First-principles data

According to DFT-r2SCAN, monoclinic Sr₂ScSbO₆ (C2/m) has a static dielectric constant of 19.8. Experiment gives Sr2ScSbO6 (tetragonal) a static permittivity of 12.5 (at 1 MHz).

At the DFT-PBEsol level, RbAuS (Cmcm) shows a volume of 29.4 Å³/atom. As measured, it has a volume of 29.63 Å³/atom (diffraction).

According to DFT-PBEsol, MnCrAlB2 (C2/m) has a mean distance from Mn to its 6 nearest neighbours of 2.144 Å and a mean distance from Cr to its 6 nearest neighbours of 2.143 Å.

At the DFT-PBEsol level, rhombohedral Mg₃Zn₂Se₂Te₃ (R3m) (under biaxial strain of +3% in the (101̄0) plane) (remark: doubtful) shows a static dielectric constant of 10.0.

At the PET-MAD-S 1.6 (machine-learned potential) level, orthorhombic Mg₃Sc₆Hf₂Ti (Cmmm) shows a formation energy of 0.03 eV/atom.

At the DFT-HSE06 level, tetragonal Ca₄GaSn (P4/mmm) (remark: doubtful: it includes the strain energy of another functional's geometry) shows a formation energy of -0.42 eV/atom.

At the DFT-r2SCAN level, orthorhombic Cu₂GeSTe₂ (Imm2) (uniaxial strain ε = +3% along [001]) shows a longest distance from Cu to its first shell of neighbours of 2.269 Å and a mean transverse strain of -1.061 %.

At the DFT-r2SCAN level, monoclinic Mg₂LiAlSe₄ (Cm) shows a formation energy of -1.33 eV/atom.